First-principles data

Al2RhCo in No. 123, (1 1 0) surface, 10.4 Å thin film
functional: optB88-vdW
density of states within about 0.2 eV of the Fermi energy: 0.532 states/eV per atom
DOS spin polarization near E_F: -3.74 %
largest local spin magnetic moment μ_spin: 0.150 μ_B

SrBaH3NO6 in No. 174
functional: PBE+D3(BJ)
formation energy per atom: -1.64 eV/atom

WSeS, Se-site As in a sheet, 8.33% As substitution
functional: PBEsol
vertical distance between the top and bottom atoms: 3.344 Å
mean dopant-site bond length (CN = 3): 2.558 Å
ΔA_atom/A_atom: -0.142 %

CuTi2 in No. 139, (0 0 1) surface, 21.2 Å thin film
functional: PBEsol
specific surface energy: 2.77 J/m^2

alpha-Bi2Pd in C2/m
functional: PBE
formation energy per atom: -0.23 eV/atom

ordered Ta0.25Nb0.75S2 in No. 65, (1 0 0) surface, 4.2 Å thin film
functional: PBEsol
average distance from each atom to its closest neighbor: 2.379 Å
height difference between the highest and lowest nuclei in the film: 3.439 Å
shortest interatomic distance d_min: 2.375 Å

ZnCd4Se4Te in No. 8
functional: PBE
unit-cell parameter a: 7.580 Å
lattice parameter b: 4.376 Å
lattice constant c: 18.14 Å

K2SbNbO6 in No. 25, neutral K on the Sb site, vs. pure elements, 40 atoms/cell
functional: PBEsol
E_f: 7.68 eV

RbNaF2 in P4/mmm
functional: r2SCAN
CBM effective mass: 0.55 mₑ

BiPtTe in No. 198, Bi-site W, 25% W substitution
functional: PBEsol
density of states within about 0.4 eV of the Fermi energy: 0.657 states/eV per atom

Ga4ScAl3P8 in Fmm2
functional: PBE
remark: doubtful: it includes the strain energy of another functional's geometry
mixing enthalpy with respect to P-4m2 GaAlP2 and P-4m2 GaScP2: 18.16 meV/atom

HgCdSTe in No. 156, at a (0001) biaxial strain of +0.8%, indices referred to the ordered structure's axes
functional: HSEsol
calculated largest E_g near the Fermi energy: 0.207 eV
calculated highest occupied to lowest unoccupied eigenvalue gap: 0.207 eV

MoWS2Se2 in No. 8
functional: PBE+D3(BJ)
calculated bandgap: 0.79 eV
observed: MoWS2Se2 (alloy, P63/mmc): optical gap 1.74 eV (nanostructure, UV-Vis absorbance)

IrGe in No. 62, (0 1 0) surface, 3.6 Å thin film
functional: PBEsol
WF: 4.70 eV

ordered Mg0.25Zn0.75O in No. 156
functional: HSE06
calculated bandgap: 2.92 eV
observed: Mg0.25Zn0.75O (alloy, P63mc): band gap 3.83 eV (film, optical absorption)

ZnCdMg2O4 in No. 160, (11-20) surface, 4.7 Å thin film
functional: PBE
specific surface energy: 1.32 J/m^2